First-principles data

## Al3 As1 P1 Sb1 (space group P3m1)
B3PW91 results
calculated minimum direct energy gap: 1.691 eV

## Hf2 S5 Se3 W1 Zr1 (space group Pm)
PBE+D3(BJ) results
E_form: -1.15 eV atom⁻¹

## Ga2 S1 Se1 (space group P63mc)
PBE+D3(BJ) results
softest optical mode frequency at q = 0 (negative if unstable): 23.88 1/cm

## Hf1 Mo1 O5 (space group Pmn21)
PBEsol results
length of lattice vector a: 3.826 angstrom
lattice constant b: 3.923 angstrom
c lattice constant: 13.12 angstrom
theoretical density: 5.976 g/cm³
mean nearest-neighbor separation: 1.878 angstrom
shortest O–X distance (X in the first shell): 1.727 angstrom

## SnPtS4, sheet, on the lattice of SnPtSe4
PBEsol results
calculated minimum direct energy gap: 1.650 eV

## N2 P2 Si3 (space group P21/m)
PBE results
remark: doubtful: it includes the strain energy of another functional's geometry
E_form: -0.34 eV atom⁻¹

## 3R-MoSSe (space group R3m), -2% biaxial strain in the (0001) plane
PBE+D3(BJ) results
strain component in the direction normal to (0001): 1.185 %

## O5 Sb2 (space group P21/c), -0.8% isotropic strain within the (100) plane
HSE06 results
calculated minimum direct energy gap: 1.978 eV

## Li1 P1 S3 (space group C2/m)
PBE results
shortest P–X distance (X in the first shell): 1.997 angstrom
first-shell P bond distance (max.): 2.156 angstrom

## omega-phase Ti
PET-OMat-S (machine-learned potential) results
remark: without LO-TO splitting
highest phonon wavenumber at q = 0 (without LO–TO splitting): 211 1/cm

## Nb1 Si1 (space group Cmmm)
PBEsol results
volume: 15.4 Å³ per atom

## Mo1 Na2 O4 (space group Fd-3m), -1% isotropic strain within the (001) plane
PBEsol results
softest optical mode frequency at q = 0 (negative if unstable): 113.1 1/cm
mean electronic dielectric constant ε∞: 2.958
zero-frequency electronic refractive index (directional average): 1.720
extraordinary minus ordinary refractive index: 0.007
experiment: unstrained Mo1 Na2 O4 (Fd-3m): refractive index 1.714

## SnSi4C5 (space group P3m1), +4.5% uniaxial strain along [11-20]
GW (G0W0 from PBE) results
calculated minimum direct energy gap: 3.322 eV

## N1 Ta1 (space group P63mc)
LDA results
calculated Eg: 0.00 eV
experiment: N1 Ta1 (ε, hexagonal B35): band gap 0 eV (a metal, no gap)

## orthorhombic MgGeN2, -1% isotropic strain within the (001) plane
LDA results
first-shell N bond distance (max.): 2.078 angstrom
strain component in the direction normal to (001): 0.667 %

## Zr3N2O3 (space group Cmcm), +1.2% biaxial strain in the (001) plane
PBE results
first-shell O bond distance (max.): 2.338 angstrom
strain component in the direction normal to (001): -0.786 %

## Ge1 In2 O7 Si1 (space group Cm), -3% isotropic strain within the (001) plane
PBEsol results
me*: 0.30 m_0

## Be1 Cd1 Hg1 Te3 (space group P3m1), +1.5% axial strain in the [1-100] direction
PBE results
volume: 31.8 Å³ per atom

## O1 Pb1 (space group Pmn21), -0.8% isotropic strain within the (010) plane
LDA results
remark: doubtful
volume: 17.6 Å³ per atom
experiment: unstrained O1 Pb1 (P4/nmm): volume 19.64 Å³/atom (diffraction)

## Fe1 Mn1 Pd1 Pt1 (space group Cmmm), -2% isotropic strain within the (001) plane
SevenNet-0 (machine-learned potential) results
remark: doubtful: it relaxed to a cell whose proportions differ from the given one's by over 8%
E_strained − E_unstrained: 14.76 meV atom⁻¹
average in-plane stress (tensile positive): -8.515 GPa

## Ni1 Si1 V1 (space group F-43m), +4.5% isotropic strain within the (111) plane
LDA (VWN) results
magnetic moment per atom: 0.30 μB per atom

## Ba2 Ge2 Mg1 O7 (space group P-421m)
AM05 results
direction-averaged hole mass mh (harmonic mean): 6.809 m_0

## Cu2 In5 (space group I4/mmm), P = 8 GPa
vdW-DF-cx results
volume: 18.9 Å³ per atom

## Sb4S4BrI3 (space group Pm), +1% uniaxial strain along [001], other dimensions held
PBE+D3 results
direction-averaged hole mass mh (harmonic mean): 1.016 m_0